Simulation summary

[r²SCAN] Ga0.636Al0.364As (space group F-43m, no. 216), random solid solution: volume = 23 Å³ per atom
[r²SCAN+U] LuV0.25Mn0.75O3 (space group Pnma, no. 62), random solid solution: volume = 11 Å³ per atom
[r²SCAN] NiAs-type chromium(II) selenide (space group P6_3/mmc, no. 194): volume = 19 Å³ per atom [measured: volume 17.69 Å³/atom (diffraction)]
[r²SCAN] Zr1.5Nb1.5Zn3N (space group Fd-3m), random alloy: volume = 15 Å³ per atom
[r²SCAN+U] V0.25Mn0.75O2 (space group Pnma, no. 62), random solid solution: volume = 10 Å³ per atom
[r²SCAN] cubic Bi12GeO20 (space group I23, no. 197): volume = 16 Å³ per atom [measured: volume 15.82 Å³/atom (diffraction)]
[r²SCAN+rVV10] Sb2S2.688Se0.312 (space group Pnma, no. 62), random solid solution: volume = 25 Å³ per atom
[r²SCAN] Zn0.75Mn0.25Se (space group F-43m, no. 216), random solid solution: volume = 23 Å³ per atom
[r²SCAN] In0.75Mo0.25N (space group P6_3mc, no. 186), random solid solution (remark: The cell didn't keep the structure that is given, since its atoms moved up to 1.2 Å from their sites, so its values are those of a distorted form): volume = 15 Å³ per atom
[r²SCAN] rhombohedral TiNbC2 (space group R-3m, no. 166): volume = 11 Å³ per atom
[r²SCAN] Fe0.25Mn0.75Pt (space group P4/mmm, no. 123), random solid solution (remark: One of its two starts of the spins gave no result, and may have been far lower, so its energies are only upper limits): volume = 15 Å³ per atom
[r²SCAN] tetragonal Li2Y5In9 (space group P4/nmm, no. 129): volume = 25 Å³ per atom [measured: volume 24.20 Å³/atom (293 K, diffraction)]
[r²SCAN] trigonal CaBe2As2 (space group P-3m1, no. 164): volume = 18 Å³ per atom
[r²SCAN+U] In2V0.125Ti0.875O5 (space group Pnma, no. 62), random solid solution: volume = 12 Å³ per atom
[r²SCAN+rVV10] tetragonal GeNbTe (space group P4/nmm, no. 129): volume = 22 Å³ per atom
[r²SCAN+rVV10] monoclinic Ce2NI3 (space group C2/m, no. 12): volume = 33 Å³ per atom
[r²SCAN] Co0.5Ni1.5MnGa (space group Fm-3m, no. 225), random solid solution: volume = 12 Å³ per atom
[r²SCAN] Sc0.733Ti0.267N (space group Fm-3m, no. 225), random solid solution (remark: Its Ti was calculated without spin, though such an ion may have a moment. In our three tests the state with spin was the lower, so these values may be a wrong state's): volume = 11 Å³ per atom
[r²SCAN+rVV10] Cd0.938Fe0.062Se (space group P6_3mc, no. 186), random solid solution: volume = 28 Å³ per atom
[r²SCAN] ZnS (space group P63mc): volume = 20 Å³ per atom [measured: volume 19.78 Å³/atom (16-layer polytype, diffraction)]
[r²SCAN] orthorhombic Ca3AsN: volume = 21 Å³ per atom [measured: volume 21.54 Å³/atom (diffraction)]
[r²SCAN+U] BaCrP2O7 (space group P-1): volume = 13 Å³ per atom [measured: volume 13.11 Å³/atom (diffraction)]
[r²SCAN] orthorhombic bismuth niobate (space group Cmc2_1, no. 36): volume = 14 Å³ per atom [measured: BiNbO4 (P-1): volume 13.55 Å³/atom (diffraction)]
[r²SCAN+rVV10] Bi1.722In0.278Se3 (space group R-3m, no. 166), random solid solution: volume = 29 Å³ per atom
[r²SCAN] In1.25La0.75O3 (space group Ia-3, no. 206), random solid solution: volume = 15 Å³ per atom
[r²SCAN+U] Mo0.25Mn0.75O2 (space group P42/mnm), random alloy: volume = 10 Å³ per atom
[r²SCAN] orthorhombic ordered Sn0.875Ge0.125O2 (space group Immm, no. 71): volume = 12 Å³ per atom
[r²SCAN+rVV10] rhombohedral ScSb3Te6 (space group R-3m, no. 166): volume = 32 Å³ per atom
[r²SCAN] Ga0.867P0.133N (space group P6_3mc, no. 186), random solid solution (remark: The cell didn't keep the structure that is given, since its atoms moved up to 1.1 Å from their sites, so its values are those of a distorted form): volume = 11 Å³ per atom
[r²SCAN] Al1.875As0.125O3 (space group R-3c, no. 167), random solid solution (remark: The semilocal gap was 0.10 eV narrower at other k-points than at the end members' valleys, so the gap is too wide by about that): volume = 9 Å³ per atom
[r²SCAN] Ta0.5Nb0.5 (space group Im-3m, no. 229), random solid solution: volume = 18 Å³ per atom
[r²SCAN+rVV10] triclinic NaInGe2Cl8 (space group P-1, no. 2): volume = 26 Å³ per atom